Simulation summary

Calculations on Cu2KS3 (P21/c) with HSEsol yield a volume of 22.6 Å³/atom.
With r2SCAN+rVV10, we obtain for CdCuAgSiS4 (I-4) a volume of 20.3 Å³/atom.
With HSE06, we obtain for Zn2Ba2ClF7 (P21/m) a volume of 16.1 Å³/atom. Experiment gives it a volume of 15.92 Å³/atom (diffraction).
Calculations on Ca16Zr15MoO48 (P-1) with r2SCAN0 yield a volume of 12.7 Å³/atom.
Calculations on Zr3ZnC (Cmcm) with r2SCAN yield a volume of 17.8 Å³/atom.
With r2SCAN+rVV10, we obtain for Al2Cd3Ge3O12 (Ia-3d) a volume of 10.9 Å³/atom.
Calculations on Ge7Si (P-43m) with r2SCAN+rVV10 yield a volume of 22.2 Å³/atom.
Calculations on weberite CrNiNa2F7 with r2SCAN+U yield a volume of 12.3 Å³/atom. In experiments on it, the volume is 12.37 Å³/atom (diffraction).
With r2SCAN+U, we obtain for TiFeLiO4 (Imma) a volume of 10.6 Å³/atom.
Calculations on TlCu6S4 (I4/mmm) with r2SCAN yield a volume of 16.7 Å³/atom.
Calculations on In7NaTe4Se16 (I-4) with r2SCAN+rVV10 yield a volume of 28.3 Å³/atom.
Calculations on Fe3GaGe2 (P6/mmm) with r2SCAN yield a volume of 14.5 Å³/atom.
Calculations on Co4Fe3Si (R-3m) with r2SCAN yield a volume of 11.2 Å³/atom.
With HSE06, we obtain for VY2O5 (C2/c) a volume of 14.1 Å³/atom.
Calculations on ZnFeTiP3O12 (R3c) with r2SCAN+U yield a volume of 12.0 Å³/atom.
Calculations on RhSm2Ge3 (Fmmm) with r2SCAN yield a volume of 21.2 Å³/atom.